MgZnW2O8 (P2), +3% biaxial strain in the (001) plane, other dimensions held
functional: DFT-PBE
reciprocal of the direction-averaged inverse hole effective mass: 2.675 m_e
elastic strain energy: 15.05 meV atom⁻¹
average in-plane normal stress (+ tensile, − compressive): 6.635 GPa

Ga3In2AlN6 (No. 8), +0.5% [100] uniaxial strain
functional: WC
reciprocal of the direction-averaged inverse hole effective mass: 0.327 m_e

NiPtPd2Si4 (No. 6)
functional: DFT (LDA)
density of states within about 0.2 eV of the Fermi energy: 0.282 states/eV per atom

LiSiH3O3 (No. 33)
functional: AM05
calculated band-gap energy: 4.6 eV

VTi6C2N5 (No. 160), (0001) plane strained biaxially by +0.5%
functional: DFT-PBEsol
density of states within about 0.4 eV of the Fermi energy: 0.392 states/eV per atom
elastic strain energy: 0.825 meV atom⁻¹
average in-plane normal stress (+ tensile, − compressive): 2.938 GPa

AlBiO3 (No. 148)
functional: SevenNet-0+D3(BJ) (machine-learned potential)
remark: doubtful: it relaxed to a cell whose proportions differ from the given one's by over 8%
ΔHf: -2.1 eV atom⁻¹

Na3PAs2Br2 (No. 42)
functional: DFT-PBEsol
remark: doubtful
reciprocal of the direction-averaged inverse hole effective mass: 0.607 m_e

GaY2Sc3N6 (No. 146)
functional: DFT-r2SCAN
static k value: 29

Al4P3As (No. 38), (001) plane strained biaxially by -1.2%
functional: GFN1-xTB (tight binding)
frequency of the lowest Γ-point optical mode (negative values denote imaginary frequencies): 65.79 cm-1

copper(II) fluoride (No. 61), -0.5% [100] uniaxial strain
functional: r2SCAN+D3(BJ)
max. atomic spin moment ms: 0.742 Bohr magnetons
elastic strain energy: 0.073 meV atom⁻¹
uniaxial tensile stress (negative in compression): -0.415 GPa
measured: CuF2 (P21/c): ordered moment 0.75 μB (for Cu, at 1.9 K, by neutron diffraction, on a powder)

Ba8As4OH2 (No. 139)
functional: DFT-r2SCAN
ΔHf: -1.4 eV atom⁻¹

Pb3SnRu2O9 (P4/mmm), +2% biaxial strain in the (100) plane
functional: PET-OMat-S (machine-learned potential)
elastic strain energy: 7.905 meV atom⁻¹
average in-plane normal stress (+ tensile, − compressive): 4.563 GPa